{"formula": "hcp Ti", "case": "(0001) surface plane, 11.5-Å-thick slab", "xc": "GGA-PBEsol", "work function [eV]": 4.56, "measured": "work function 4.45 eV (hcp, (0001) face)"}
{"formula": "Nb2C", "sg": "Pnma, orthorhombic", "case": "(100) surface plane, 5.4-Å-thick slab", "xc": "GGA-PBEsol", "work function [eV]": 3.45}
{"formula": "1T-TaS2", "sg": "P-3m1", "case": "sheet, 2 layers", "xc": "rev-vdW-DF2", "work function [eV]": 5.30, "measured": "TaS2 (P-3m1): work function 5.2 eV"}
{"formula": "HfSeTe", "sg": "P3m1", "case": "sheet, 3 layers", "xc": "GGA-PBE", "remark": "doubtful", "work function [eV]": 4.92}
{"formula": "RuNiSi4", "sg": "P4/mmm, tetragonal", "case": "(101) surface plane, 9.6-Å-thick slab", "xc": "GGA-PBE", "work function [eV]": 4.99}
{"formula": "YCl", "sg": "R-3m, rhombohedral", "case": "2D sheet, number of layers: 3", "xc": "LDA", "work function [eV]": 5.03}
{"formula": "Co", "sg": "Fm-3m", "case": "(111) surface, 4.0 Å film", "xc": "GGA-PBEsol", "remark": "doubtful", "work function [eV]": 4.26, "measured": "Co (fcc, Fm-3m): work function 5 eV"}
{"formula": "lautite (CuAsS)", "sg": "Pnma", "case": "(010) surface, 7.7 Å film", "xc": "r²SCAN", "work function [eV]": 5.17}
{"formula": "NaPtInPb", "sg": "F-43m", "case": "(110) surface, 4.9 Å film", "xc": "GGA-PBE", "work function [eV]": 2.71}
{"formula": "Sb", "case": "thin film exposing the (0001) face, approximately 15 Å thick", "xc": "GGA-PBEsol", "work function [eV]": 4.25}
{"formula": "TiGePTe2", "sg": "R3m, rhombohedral", "case": "2D sheet, number of layers: 3", "xc": "LDA", "remark": "doubtful", "work function [eV]": 5.13}
{"formula": "Ni2In3", "sg": "P-3m1, trigonal", "case": "(10-10) surface plane, 7.5-Å-thick slab", "xc": "GGA-PBE", "work function [eV]": 4.30}
{"formula": "PdNiSi2", "sg": "P2_1/m, monoclinic", "case": "(001) surface plane, 5.8-Å-thick slab", "xc": "GGA-PBEsol", "work function [eV]": 4.63}
{"formula": "HfTa2C3", "sg": "P-3m1, trigonal", "case": "(10-10) surface plane, 5.5-Å-thick slab", "xc": "GGA-PBEsol", "work function [eV]": 4.61}
{"formula": "GaAl", "sg": "Cm, monoclinic", "case": "(010) surface plane, 8.9-Å-thick slab", "xc": "GGA-PBEsol", "work function [eV]": 3.99}
{"formula": "bcc Ta", "case": "(111) surface plane, 16.3-Å-thick slab", "xc": "GGA-PBE", "work function [eV]": 3.86, "measured": "work function 4 eV (single crystal, (111) face, linear temperature fit extrapolated to 0 K, thermionic emission)"}
{"formula": "NiAs-type CrSb", "case": "(10-10) surface plane, 7.0-Å-thick slab", "xc": "LDA", "work function [eV]": 4.96}
{"formula": "Ru2GeSi", "sg": "P2_1, monoclinic", "case": "(100) surface plane, 19.2-Å-thick slab", "xc": "RPBE", "work function [eV]": 4.46}
{"formula": "L10 NiFe", "sg": "P4/mmm", "case": "(101) surface, 6.2 Å film", "xc": "GGA-PBE", "work function [eV]": 4.84}
{"formula": "Ca2InN", "sg": "Cmcm, orthorhombic", "case": "(001) surface plane, 5.0-Å-thick slab", "xc": "GGA-PBE", "work function [eV]": 2.97}
{"formula": "Hf2ZrC3", "sg": "Immm, orthorhombic", "case": "(001) surface plane, 14.7-Å-thick slab", "xc": "GGA-PBEsol", "work function [eV]": 3.69}
{"formula": "Al2Cu", "case": "(101) film, about 10 Å thick", "xc": "GGA-PBEsol", "work function [eV]": 4.59}
{"formula": "GaTaTe4", "sg": "P2/m, monoclinic", "case": "2D sheet, 1 layer thick", "xc": "PBE+rVV10L", "work function [eV]": 4.81}
{"formula": "Si3CGe2", "sg": "Imm2, orthorhombic", "case": "(100) surface plane, 5.4-Å-thick slab", "xc": "GGA-PBEsol", "work function [eV]": 4.98}
{"formula": "hexagonal close-packed Ru", "case": "(0001) surface plane, 6.4-Å-thick slab", "xc": "r²SCAN", "work function [eV]": 4.96, "measured": "work function 5.51 eV ((0001) face)"}
{"formula": "AgS", "sg": "C2/c", "case": "(010) surface, 4.2 Å film", "xc": "GGA-PBEsol", "work function [eV]": 5.40}
{"formula": "α′-CoFe", "case": "(110) surface plane, 12.1-Å-thick slab", "xc": "GGA-PBEsol", "work function [eV]": 4.92}
{"formula": "pyrite-type NiS2", "sg": "Pa-3, cubic", "case": "(110) surface plane, 5.9-Å-thick slab", "xc": "r²SCAN", "work function [eV]": 5.17}
{"formula": "TiW2", "sg": "Cmmm, orthorhombic", "case": "(010) surface plane, 20.2-Å-thick slab", "xc": "rev-vdW-DF2", "work function [eV]": 4.69}
{"formula": "TiPdSi2", "sg": "Pmc21", "case": "(010) surface, 14.3 Å film", "xc": "r²SCAN", "work function [eV]": 4.71}
{"formula": "Sn", "case": "thin film exposing the (001) face, approximately 9 Å thick", "xc": "WC", "work function [eV]": 4.04}
{"formula": "Pt2Mo-type VNi2", "case": "(010) surface plane, 7.0-Å-thick slab", "xc": "GGA-PBEsol", "work function [eV]": 4.61}